Calculated properties

According to PBEsol, MgCd3S4 (space group R3m) (uniaxially strained by +0.8% along [0001]) (remark: doubtful: the differences between the cells may be largely numerical noise or rounding) has a m_e* of 0.15 m_0. At the LDA level, Lu2GaScO6 (space group P-6m2) (+1.5% shear, axes [11-20] and [1-100]) shows a m_e* of 0.84 m_0. At the PBE level, SiGe (space group Amm2) shows a m_e* of 0.14 m_0. At the PBE+D3(BJ) level, an isolated sheet of GeSnI4 shows a m_e* of 0.26 m_0. According to LDA, Al5PAs4 (space group R3m) has a m_e* of 0.37 m_0. At the PBE level, Pb4Sn2Sb2O13 (space group Imm2) shows a m_e* of 0.30 m_0. According to LDA, Ba4HfZr3O12 (space group Im-3m) (+2% biaxial strain in the (001) plane) has a m_e* of 0.47 m_0. According to r²SCAN, KBiHf2O6 (space group Pmm2) has a m_e* of 1.21 m_0. At the PBE level, Mg3Se2S (space group Imm2) shows a m_e* of 0.21 m_0. According to PBEsol, Y2ScGaN4 (space group P4mm) (constrained to the Y2ScInN4 lattice) has a m_e* of 0.22 m_0. According to LDA, cubic SrTiO3 (space group Pm-3m) (at 10 GPa) has a m_e* of 0.50 m_0. Experiment gives SrTiO3 (Pm-3m) an electron mass of 1.8 mₑ (roughly, a density-of-states mass, at light doping, below 9 K, from the electronic specific heat, on Nb-doped single crystals). According to PBEsol, GaAlN2 (space group Cm) (uniaxially strained by +0.5% along [010]) has a m_e* of 0.25 m_0. At the PBEsol level, K2ClBr (space group C2/m) (+6.75% shear, axes [100] and [010]) shows a m_e* of 0.40 m_0. According to PBE, an isolated sheet of Cu2WS2Se2 (remark: doubtful: the differences between the cells may be largely numerical noise or rounding) has a m_e* of 1.17 m_0. According to PBEsol, H2CdGeO4 (space group Pm) ((001) biaxial strain, ε = -1%) has a m_e* of 0.26 m_0. At the PBEsol level, SnGeN2 (space group Ima2) ((010) biaxial strain, ε = +3%) shows a m_e* of 0.27 m_0.